- orthorhombic ordered GeS$_{0.5}$Se$_{0.5}$ in Pmn2$_1$, substitutional N impurity at the S site, 1 in 8: rev-vdW-DF2 (remark: doubtful: it includes the strain energy of another functional's geometry) substitution energy 2.12 eV
- ordered CrI$_{2.5}$Cl$_{0.5}$, two-dimensional (2D) nanosheet: DFT (PBE) (remark: doubtful: the cell and its end members may not have kept one structure) enthalpy of mixing from the two-dimensional end members CrCl$_3$ and CrI$_3$ of the same structure type 9.452 meV per atom
- orthorhombic BC$_2$N in P222$_1$, neutral C vacancy (next to 2 C and 2 N), under -0.8% of biaxial strain in the (010) plane, 64-atom cell, from the pure elements: DFT (r2SCAN) E$_{form}$ 4.86 eV
- tetragonal Ca$_2$PbTiO$_6$ in I4/m: DFT (PBEsol) average electron effective mass 0.42 m0
- orthorhombic ordered Cd$_{0.4}$Hg$_{0.6}$Se$_{0.2}$Te$_{0.8}$ in Imm2: Stillinger-Weber (force field) Voigt–Reuss–Hill shear modulus 17.03 GPa, Young's modulus E in the Hill approximation 45.23 GPa, Hill-averaged Poisson ratio 0.328, aggregate compressional wave velocity V$_P$ 3.038 km s⁻¹, transverse elastic wave velocity in the polycrystal 1.537 km s⁻¹, Debye temperature Θ$_D$ from the average sound velocity 160.6 K
- L12 MnPt3 in Pm-3m: DFT (PBEsol) magnetic moment 1.06 μB/atom [observed: saturation moment per atom = 1.03 μB (Cu3Au type, 77 K)]
- hexagonal titanium monoxide in P-6m2: DFT (PBEsol) volume per atom 9.4 A^3/atom [observed: TiO (Fm-3m): volume = 9.89 Å³/atom (diffraction)]
- InGa2Al2P5 in Imm2, (100) surface, 3.9 Å film: SCAN electron affinity (EA) 3.68 eV
- hexagonal Na$_3$Cl$_2$Br in P-6m2: DFT (PBE) minimum optical phonon frequency ω$_{min}$ at the Γ point (imaginary modes negative) 54.11 cm-1
- orthorhombic ordered HgSe$_{0.5}$Te$_{0.5}$ in Pmc2$_1$: PET-OMat-S (machine-learned potential) formation enthalpy -0.17 eV/atom
- rhombohedral ordered Ga$_{0.6}$Al$_{0.4}$P$_{0.2}$As$_{0.8}$ in R3m: GFN1-xTB (tight binding) Voigt–Reuss–Hill shear modulus 31.22 GPa, Young's modulus E in the Hill approximation 80.10 GPa, elastic stiffness c11 109.1 GPa, elastic stiffness c12 40.50 GPa, elastic stiffness c13 34.35 GPa, elastic stiffness c33 116.9 GPa
- Mg3ZnO4 in R-3m, (11-20) surface, 7.6 Å film: HSE06+D3(BJ)-ATM electron affinity (EA) 2.75 eV
- tetragonal ordered GaAs$_{0.2}$Sb$_{0.8}$ in I-4: MACE-MPA-0 (machine-learned potential) Voigt–Reuss–Hill shear modulus 26.29 GPa, Young's modulus E in the Hill approximation 66.89 GPa, elastic stiffness c11 77.86 GPa, elastic stiffness c12 30.95 GPa, elastic stiffness c13 38.29 GPa, elastic stiffness c33 69.88 GPa
- trigonal Ga$_2$BAl$_3$N$_6$ in P31m: DFT (PBE) formation enthalpy -0.97 eV/atom
- rhombohedral ReRu in R-3m, neutral Re vacancy, 32-atom cell, Re-rich: DFT (PBEsol) E$_{form}$ 3.07 eV
- monoclinic ordered Si$_{0.25}$Ge$_{0.75}$O$_2$ in C2, neutral native Ge interstitial, 24-atom cell: DFT (r2SCAN) theoretical widest DOS gap near the Fermi level E$_F$ 2.954 eV, theoretical gap between the highest occupied and lowest unoccupied levels 2.954 eV